When In3GaP4 (P-43m) (-2% uniaxial strain along [110]) is calculated with GGA-PBE, the V/N is 25 Å³/atom.
As measured, unstrained MgCu2 (Fd-3m) has a volume of 14.42 Å³/atom (diffraction). We ran GGA-PBE on MgCu₂ (I4/mmm, #139) (+1.5% uniaxial strain along [100]) and found that its V/N is 14 Å³/atom.
In the lab, unstrained SiC (F-43m) shows a volume of 10.35 Å³/atom (diffraction). When 3C-silicon carbide (+2.4% uniaxial strain along [001]) is calculated with GGA-PBEsol, the V/N is 10 Å³/atom.
We ran DFT-LDA on CaCdF₄ (P4/mmm, #123) (-0.8% biaxial strain in the (100) plane) and found that its V/N is 13 Å³/atom.
We ran GFN1-xTB (tight binding) on NbW₆ (Fmmm, #69) (-1% uniaxial strain along [100]) and found that its V/N is 17 Å³/atom.
We ran PBE+U on ScCu2GaO4 (P-3m1) (-0.8% uniaxial strain along [0001]) and found that its V/N is 12 Å³/atom.
We ran GGA-PBEsol on TiCuAl₄ (Cmme, #67) and found that its V/N is 16 Å³/atom.
When unstrained SiO2 (P63/mmc) is measured, the volume is 15.23 Å³/atom (diffraction). When high tridymite (silica) (-1% biaxial strain in the (11-20) plane) is calculated with non-SCC DFTB (tight binding), the V/N is 16 Å³/atom.
We ran PET-OMat-S (machine-learned potential) on WTi₃Si₄ (Pm, #6) and found that its V/N is 15 Å³/atom.
When BST50 (P4/mmm, #123) is calculated with GGA-PBEsol, the V/N is 12 Å³/atom.
As measured, unstrained Sr2TiO4 (I4/mmm) has a volume of 13.58 Å³/atom (diffraction). We ran r2SCAN meta-GGA on Ruddlesden-Popper strontium orthotitanate (-1.5% biaxial strain in the (100) plane) and found that its V/N is 13 Å³/atom.
We ran CHGNet 0.3.0 (machine-learned potential) on CoVO4 (Cmmm) and found that its V/N is 10 Å³/atom.
When IrMoO5 (Amm2) (+1.5% biaxial strain in the (001) plane) is calculated with GGA-PBE, the V/N is 14 Å³/atom.
When WMoSe₂Te₂ (P3m1, #156) (+1.5% biaxial strain in the (0001) plane) is calculated with rVV10, the V/N is 24 Å³/atom.
When EuZn₂CSe (P3m1, #156) (-3% biaxial strain in the (0001) plane) is calculated with GGA-PBE, the V/N is 18 Å³/atom.
We ran GGA-PBE on Ga₃NP₂ (P3m1, #156) and found that its V/N is 18 Å³/atom.
When PbCd₄Se₅ (Imm2, #44) (-0.75% biaxial strain in the (010) plane) is calculated with GGA-PBE, the V/N is 32 Å³/atom.
When Ni₂STe (R3m, #160) (-2.4% biaxial strain in the (0001) plane) is calculated with PBE+D3(BJ), the V/N is 16 Å³/atom.
We ran rev-vdW-DF2 on MgPb₃Cd₂O₆ (P4mm, #99) (at 3 GPa) and found that its V/N is 16 Å³/atom.
We ran GFN1-xTB (tight binding) on Sn₄Ge₃Si₅ (Cm, #8) (at 2 GPa) and found that its V/N is 26 Å³/atom.
We ran MACE-MPA-0 (machine-learned potential) on MgCd₂HgSe₄ (Pmm2, #25) (+3% uniaxial strain along [010]) and found that its V/N is 30 Å³/atom.
When InGa2As3 (Imm2) is calculated with PET-MAD-S 1.6 (machine-learned potential), the V/N is 25 Å³/atom.
Experiment gives Li2O (Fm-3m) a volume of 8.18 Å³/atom (diffraction). We ran GGA-PBE on lithium oxide (Pn3̄m, #224) and found that its V/N is 13 Å³/atom.
We ran GGA-PBEsol on SnSi2O6 (C2) (-1% uniaxial strain along [001]) and found that its V/N is 14 Å³/atom.
We ran GGA-PBE on CdZn₄S₄Te (R3m, #160) and found that its V/N is 23 Å³/atom.
We ran CHGNet 0.3.0 (machine-learned potential) on In₂Ga₃P₂As₃ (Imm2, #44) and found that its V/N is 25 Å³/atom.
We ran GGA-PBEsol on CdAlGaS₄ (I4̄, #82) and found that its V/N is 22 Å³/atom.
We ran PBE+D3(BJ) on MoReS₄ (P6̄m2, #187) (at 0.5 GPa) and found that its V/N is 17 Å³/atom.
When cubic cesium antimonide (-1% uniaxial strain along [110]) is calculated with GGA-PBE, the V/N is 51 Å³/atom.
When ZrHf4N5 (I4/mmm) is calculated with PET-OMat-S (machine-learned potential), the V/N is 12 Å³/atom.
When TaWTe₈ (P422, #89) is calculated with GGA-PBE, the V/N is 30 Å³/atom.
We ran PET-OMAD-S (machine-learned potential) on Sn₂Ge₃SiN₈ (Cm, #8) (+0.5% biaxial strain in the (001) plane) and found that its V/N is 11 Å³/atom.